In3Se2S (space group No. 8), sheet, 2-layer
functional: DFT-LDA
calculated band gap: 1.00 eV

MgCu2O4 (space group No. 15), neutral vacancy on the Mg sublattice, relative to the pure elements, supercell of 28 atoms
functional: GGA-PBE
formation energy: 8.38 eV

HfZrSn2S8 (space group Pm), sheet, 1 layer
functional: DFT-LDA
remark: doubtful: it includes the strain energy of another functional's geometry
formation energy: -1.03 eV per atom

SnGeBi4Se8 (space group No. 8), sheet, 2-layer
functional: PBE+D3(BJ)
mean distance to the nearest neighbour: 2.828 Å
height between the outermost atoms: 23.78 Å
mean spacing of the layers: 13.13 Å

alpha-Zr (space group No. 194)
functional: GGA-PBEsol
density of states within about 0.4 eV of the Fermi level: 1.132 states/eV per atom

γ-TeO2, (010)-oriented surface, film 10.2 angstroms in thickness
functional: GGA-PBEsol
ionization energy: 5.84 eV

Ni2TaCo6Al3 (space group No. 25)
functional: DFT-LDA
magnetic moment: 0.35 μB per atom

A15 Cr3Si, neutral vacancy on the Si sublattice, 32-atom supercell
functional: GGA-PBEsol
density of states within about 0.4 eV of the Fermi level: 0.679 states/eV per atom

Hf2Zr2TaNbN6 (space group No. 38)
functional: MACE-MPA-0 (machine-learned potential)
highest zone-centre vibration of the computed cell: 545.0 cm⁻¹
energy of mixing from HfZrNbN3 and HfZrTaN3 in the I4mm structure: 0.292 meV/atom

FeB-type HfSi, neutral vacancy on the Hf sublattice, Hf-rich limit, 32-atom supercell
functional: GGA-PBEsol
formation energy: 3.76 eV

CoNi (space group R-3m)
functional: optB88-vdW
calculated band gap: 0.00 eV

Cd2Zn2SnGeO8 (space group No. 25)
functional: GGA-PBE
volume: 12.7 Å³ per atom

Hf3S5Se (space group No. 8)
functional: HSE06@PBE
calculated band gap: 1.56 eV
experimental value: Hf3S5Se (alloy, P-3m1): band gap 1.73 eV (300 K, optical absorption edge)

LaPt3Ga2 (space group No. 191)
functional: r2SCAN meta-GGA
lattice constant a: 5.636 Å
lattice constant c: 3.992 Å

InGaBP3 (space group No. 156)
functional: HSEsol
calculated smallest direct gap: 0.898 eV

SiGe2N4 (space group I-42d), neutral Si vacancy, 28-atom cell, from the pure elements
functional: PET-OMat-S (machine-learned potential)
formation energy: 10.08 eV

Cu, (110)-oriented surface, film 5.0 angstroms in thickness
functional: CHGNet 0.3.0 (machine-learned potential)
surface energy: 1.16 J/m²
experimental value: Cu (Fm-3m): mean surface energy 1.65 J/m²

GeSi4C (space group No. 156), neutral F at an interstitial site, 24-atom supercell
functional: GGA-PBEsol
largest shift of a host atom: 1.014 Å

SrFe2O3 (space group No. 65), (100)-oriented surface, film 3.8 angstroms in thickness
functional: MACE-MPA-0 (machine-learned potential)
surface energy: 0.81 J/m²

hexagonal-diamond Ge, (10-11)-oriented surface, slab thickness 10.7 Å, H-passivated
functional: r2SCAN meta-GGA
calculated smallest direct gap: 0.916 eV

Sn2CGe (space group No. 160), (11-20)-oriented surface, film 5.9 angstroms in thickness
functional: GGA-PBEsol
calculated smallest direct gap: 0.409 eV

ordered Pt2Si0.5Ge0.5 (space group No. 65), neutral Pt-on-Si antisite, relative to the pure elements, supercell of 24 atoms
functional: GGA-PBE
formation energy: 3.07 eV

Y2Se3 (space group No. 166), sheet, 2-layer
functional: r2SCAN meta-GGA
electron affinity: 4.72 eV

FeB-type LaSi (space group Pnma)
functional: PET-MAD-S 1.6 (machine-learned potential)
volume: 25.5 Å³ per atom
experimental value: volume 25.16 Å³/atom (diffraction)

InGaSc2O6 (space group No. 8)
functional: MACE-MPA-0 (machine-learned potential)
formation energy: -2.72 eV per atom

TaWSSe3 (space group No. 156), neutral vacancy on the Se sublattice (site 2 of 3), 24-atom supercell
functional: optB88-vdW
remark: doubtful
density of states within about 0.4 eV of the Fermi level: 0.222 states/eV per atom

Al2AsSb (space group R3m), (11-20) surface, 6.3 Å film
functional: r2SCAN meta-GGA
ionization energy: 5.33 eV

CuCrSe2 (space group No. 160)
functional: PET-OMat-S (machine-learned potential)
formation energy: -0.37 eV per atom

Ge7C (space group No. 156), neutral vacancy on the Ge sublattice (site 3 of 7), C-rich limit, 32-atom supercell
functional: revTPSS
remark: doubtful: it includes the strain energy of another functional's geometry
formation energy: 1.51 eV

W2MoGe2Si4 (space group Imm2), (010) surface, 4.9 Å film
functional: GGA-PBE
surface energy: 2.03 J/m²

4H diamond (C) (space group P63/mmc), (0001) surface, 8.3 Å film, hydrogen-capped
functional: PW91
surface energy relative to the bulk and H2 molecules: -1.058 J/m²

NbW3S4Se4 (space group No. 156), neutral Nb-on-W antisite (site 2 of 3), relative to the pure elements, supercell of 36 atoms
functional: PBE+D3(BJ)
formation energy: -0.80 eV